DFT results

1. MgAg₂SnS₄ [P-42m]: LDA hole mass (harmonic mean over directions) 0.339 m_e
2. 2H-tungsten diselenide: r2SCAN hole mass (harmonic mean over directions) 0.842 m_e, median energy of the optical transitions 4.320 eV [experiment: WSe2 (single layer, P63/mmc): hole mass 0.54 m_e (monolayer, film, ARPES)]
3. C13H10N4O5 [C2], -1.5% biaxial strain in the (010) plane: r2SCAN+D3(BJ)-ATM (remark: doubtful) hole mass (harmonic mean over directions) 3.269 m_e
4. wurtzite boron phosphide: GFN1-xTB (tight binding) hole mass (harmonic mean over directions) 0.294 m_e
5. HgAs₂ [Pna2₁]: PBEsol (remark: doubtful: two programs disagree under PBEsol) hole mass (harmonic mean over directions) 0.476 m_e
6. Mg3Zn2STe4 [R3m]: r2SCAN hole mass (harmonic mean over directions) 0.386 m_e
7. silver gallium oxide (AgGaO₂) [P3m1]: r2SCAN (remark: doubtful) hole mass (harmonic mean over directions) 2.683 m_e
8. orthorhombic AgCNS, +1% (001) biaxial strain: r2SCAN hole mass (harmonic mean over directions) 0.907 m_e, energy relative to the unstrained cell 0.288 meV/atom, mean in-plane stress, positive in tension 0.363 GPa
9. Rb2InBiBr6 [R3]: LDA hole mass (harmonic mean over directions) 0.262 m_e
10. CaN₆ [Fddd], -3.6% (100) biaxial strain: PBEsol (remark: doubtful) hole mass (harmonic mean over directions) 3.965 m_e
11. C₁₆H₂₄B₂P₂ [P-1]: mBEEF (remark: doubtful) hole mass (harmonic mean over directions) 2.458 m_e
12. C8H6Br4 [P-1]: r2SCAN+D4 (remark: doubtful) hole mass (harmonic mean over directions) 2.366 m_e
13. MgHg₅S₆ [R32]: r2SCAN hole mass (harmonic mean over directions) 0.647 m_e
14. antimony trisulfide (Sb₂S₃) [P2₁/m]: r2SCAN+D3(BJ) hole mass (harmonic mean over directions) 0.260 m_e, median energy of the optical transitions 3.106 eV
15. AgNa₂AsS₄ [Pmn2₁], in the unit cell of AgCu₂AsS₄: PBEsol hole mass (harmonic mean over directions) 0.611 m_e
16. KBi₂NbO₆ [R3]: WC (remark: doubtful) hole mass (harmonic mean over directions) 2.478 m_e
17. Sc₃Ga₃WO₁₂ [R3]: PBEsol (remark: doubtful) hole mass (harmonic mean over directions) 2.707 m_e
18. ordered Sn₀.₂Si₀.₈C [P3m1]: GFN1-xTB (tight binding) hole mass (harmonic mean over directions) 1.135 m_e, shear modulus (Hill average) 121.8 GPa, Young's modulus (Hill average) 303.5 GPa, elastic constant C11 399.0 GPa, elastic constant C12 123.8 GPa
19. C₁₄H₁₂O₈S₄ [P-1], +2% biaxial strain parallel to (001), zero out-of-plane strain: rVV10 hole mass (harmonic mean over directions) 2.308 m_e
20. MgHg2Te3 [Cc]: revTPSS hole mass (harmonic mean over directions) 0.129 m_e
21. layered lithium chromium oxide [R-3m], +1.6% uniaxial deformation along [0001]: r2SCAN (remark: not the ground state) hole mass (harmonic mean over directions) 3.586 m_e, largest spin moment on one atom 2.871 μB, energy relative to the unstrained cell 1.197 meV/atom, uniaxial stress, positive in tension 3.148 GPa [experiment: unstrained LiCrO2 (R-3m): ordered moment 2.68 μB (for Cr, give or take 0.13)]
22. C2F6Hg2O6S2 [P-1], at 6 GPa: rVV10 (remark: doubtful: the cell isn't fully relaxed) hole mass (harmonic mean over directions) 4.700 m_e
23. ordered Mg₀.₇₅Cd₀.₂₅F₂ [Cmmm], -1.5% (100) biaxial strain: LDA (remark: doubtful) hole mass (harmonic mean over directions) 1.506 m_e
24. LiAg₂BiCl₆ [R3]: SCAN (remark: doubtful) hole mass (harmonic mean over directions) 2.360 m_e